Calculated properties

- TaVS5 (Pm), at 10 GPa: GGA-PBE volume 18 Å³/atom
- calcium hydride bromide (CaHBr) (P6$_{3}$/mmc, No. 194): GGA-PBE volume 19 Å³/atom [experiment: CaHBr (P4/nmm): volume 19.62 Å³/atom (diffraction)]
- GeSi$_{3}$Sn$_{4}$ (R3m, No. 160), biaxially strained by -1% in the (0001) plane: GGA-PBEsol volume 27 Å³/atom
- Hg$_{2}$Mg$_{2}$Se$_{3}$Te (R3m, No. 160): GGA-PBE volume 31 Å³/atom
- AgAlSSe (I2$_{1}$2$_{1}$2$_{1}$, No. 24): PBEsol+D3 volume 22 Å³/atom
- Mg$_{5}$O$_{7}$Zn$_{2}$ (R$\bar{3}$m, No. 166): SevenNet-l3i5 (machine-learned potential) volume 10 Å³/atom
- BGaInN$_{3}$ (Cmcm, No. 63): rev-vdW-DF2 volume 12 Å³/atom
- zinc-blende mercury(II) telluride: GGA-PBEsol volume 35 Å³/atom [experiment: volume 33.70 Å³/atom (diffraction)]
- orthorhombic zinc silicon nitride (Pna2$_{1}$, No. 33): GGA-PBEsol volume 10 Å³/atom
- MnZn (Pm$\bar{3}$m, No. 221): r²SCAN (remark: doubtful) volume 14 Å³/atom [experiment: volume 14.47 Å³/atom (diffraction)]
- GeIr$_{2}$Si$_{2}$ (I4/mmm, No. 139): DFT-LDA volume 16 Å³/atom
- SnSi3C2Ge2 (Pmm2), -2.4% biaxial strain in the (100) plane: PET-MAD-S 1.6 (machine-learned potential) (remark: doubtful: it relaxed to a cell whose proportions differ from the given one's by over 8%) volume 16 Å³/atom
- AlCaCuSb$_{2}$ (P3m1, No. 156): SevenNet-0 (machine-learned potential) volume 26 Å³/atom
- K$_{6}$O$_{7}$Si$_{2}$ (P2$_{1}$/c, No. 14), biaxially strained by +1.5% in the (100) plane: GGA-PBE volume 18 Å³/atom [experiment: unstrained K6O7Si2 (P21/c): volume 17.05 Å³/atom (diffraction)]
- wurtzite indium monophosphide (P6$_{3}$mc, No. 186): r²SCAN volume 26 Å³/atom [experiment: InP (F-43m): volume 25.41 Å³/atom (diffraction)]
- N$_{8}$Nb$_{7}$Zr (C2/m, No. 12): GGA-PBE volume 11 Å³/atom
- Al$_{5}$As$_{8}$Ga$_{3}$ (P3m1, No. 156): PET-MAD-S 1.6 (machine-learned potential) volume 23 Å³/atom
- chromium(III) nitride (CrN) (P6$_{3}$/mmc, No. 194): GGA-PBEsol volume 8 Å³/atom [experiment: CrN (Fm-3m): volume 8.92 Å³/atom (diffraction)]
- O$_{6}$SnSr$_{2}$Ti (I4/m, No. 87), uniaxially strained by +3% along [001]: rigid-ion Morse (force field) volume 13 Å³/atom
- wurtzite zinc monoselenide, biaxially strained by +1.5% in the (0001) plane: GGA-PBEsol volume 23 Å³/atom [experiment: unstrained ZnSe (P63mc): volume 22.39 Å³/atom (diffraction)]
- Hf3Nb3CrN7 (Cm), +0.75% biaxial strain in the (010) plane: SevenNet-0 (machine-learned potential) volume 11 Å³/atom
- SrCaNbTiO6 (F-43m): MACE-MPA-0 (machine-learned potential) volume 13 Å³/atom
- palladium(IV) oxide (PdO$_{2}$) (I4$_{1}$/amd, No. 141), uniaxially strained by -1.5% along [001]: CHGNet 0.3.0 (machine-learned potential) volume 13 Å³/atom
- Al$_{4}$Ni$_{3}$Pt (Pm, No. 6), uniaxially strained by +1% along [010]: SevenNet-0 (machine-learned potential) volume 13 Å³/atom
- GeIrRuSi (P4mm, No. 99): optB88-vdW volume 14 Å³/atom
- fluorite-type strontium dichloride: GGA-PBE volume 29 Å³/atom [experiment: volume 28.30 Å³/atom (diffraction)]
- rhombohedral tungsten(IV) sulfide: GFN1-xTB (tight binding) (remark: doubtful: it relaxed to a cell whose proportions differ from the given one's by over 8%) volume 17 Å³/atom [experiment: volume 17.74 Å³/atom (diffraction)]
- Pt5NiGe3Si (Amm2), -1% uniaxial strain along [100]: GGA-PBEsol volume 15 Å³/atom
- Fe3NiN (Pm-3m), -1.5% uniaxial strain along [110]: MACE-MPA-0 (machine-learned potential) volume 10 Å³/atom
- rutile tin(IV) oxide, relaxed from Imma: r²SCAN volume 12 Å³/atom [experiment: volume 11.91 Å³/atom (diffraction)]
- InAgSn2O6 (I-42m): SevenNet-0 (machine-learned potential) volume 13 Å³/atom
- Mn (Fm-3m): GGA-PBE (remark: doubtful) volume 11 Å³/atom [experiment: Mn (I-43m): volume 12.21 Å³/atom (298 K, diffraction)]